First-principles data

When Na16Eu6C (No. 229) is calculated with PBE+U, the maximum local spin moment is 6.800 Bohr magnetons.

We ran r2SCAN+D3(BJ) on VHfZrNbO8 (No. 82) (under 3 GPa pressure) and found that its maximum local spin moment is 1.487 Bohr magnetons.

We ran PBE+U on Rb2NiGe2O6 (No. 20) and found that its maximum local spin moment is 1.780 Bohr magnetons.

We ran rSCAN on V2SSe2 (No. 164) (under 1 GPa pressure) and found that its maximum local spin moment is 1.973 Bohr magnetons.

When Mn2O3 (manganic oxide) (No. 206) is calculated with DFT-PBEsol, the maximum local spin moment is 3.277 Bohr magnetons. In the lab, Mn2O3 (Pbca) shows an ordered moment of 4.2 μB (for Mn, 2 K, neutron powder diffraction).

When BiFeO3 (R3c) is calculated with HSEsol, the maximum local spin moment is 3.964 Bohr magnetons. Experimentally, it has an ordered moment of 3.75 μB (R3c, for Fe).

We ran LDA+U on LiMnO2 (P-1) (-4.5% biaxial strain in the (001) plane) and found that its maximum local spin moment is 3.403 Bohr magnetons. As measured, unstrained LiMnO2 (Pmmn) has an ordered moment of 3.69 μB (for Mn, 11 K, neutron powder diffraction).

When VTaO4 (Cmc21) (at 10 GPa) is calculated with LDA+U, the maximum local spin moment is 1.942 Bohr magnetons.